First-principles data

At the GGA-PBEsol level, Al₂BP₂As [P3m1, trigonal] (under biaxial strain of -1% in the (10-10) plane) shows a volume of 18.0 Å³ per atom.
At the HSEsol+SOC level, W₂TiC₂ [Immm, orthorhombic] (constrained to the TiNb₂C₂ lattice) shows a density of states within about 0.2 eV of the Fermi level of 0.362 states/eV per atom.
According to r²SCAN, CdKSbI₅Br [P1, triclinic] has an electron effective mass of 0.93 electron masses.
According to MS-B86bl, InAuSe₄ [C2/m, monoclinic] has a density of states within about 0.2 eV of the Fermi level of 0.196 states/eV per atom.
At the GFN1-xTB (tight binding) level, boron monophosphide [P6₃/mmc, hexagonal] (remark: doubtful: it relaxed to a cell whose proportions differ from the given one's by over 8%) shows a volume of 10.7 Å³ per atom. Experimentally, BP (F-43m) has a volume of 11.68 Å³/atom (diffraction).
At the SCAN level, dipotassium telluride [Fm-3m, cubic] (uniaxial strain ∥ [001]: +1.5%) shows an energy relative to the unstrained cell of 0.302 meV/atom and a uniaxial stress, positive in tension of 0.259 GPa.
At the r²SCAN level, BaLaAuTe3 [Cmcm] shows a formation energy of -1.55 eV per atom.
At the r²SCAN level, ordered Al₀.₂₅Ga₀.₇₅Sb₀.₂₅As₀.₇₅ [Pm, monoclinic] shows a hole mass (harmonic mean over directions) of 0.151 m_e.
According to HSE, HfZrTa2Si2 [I4mm] (remark: without LO-TO splitting) has a highest zone-center phonon of 364 cm⁻¹.
According to r²SCAN, InGaAl2O6 [R3m] has a volume of 10.3 Å³ per atom.
According to HSE, ordered Cd₀.₅Hg₀.₅S [P-4m2, tetragonal] (2 GPa) has a computed band gap of 1.20 eV.
According to r²SCAN, Pd₃ScMg₂ [P4/mmm, tetragonal] (uniaxial [110] strain of +3%, laterally clamped) has a mean distance to the nearest neighbour of 2.771 Å, a shortest distance from Sc to its first shell of neighbours of 2.791 Å and a longest distance from Sc to its first shell of neighbours of 2.848 Å.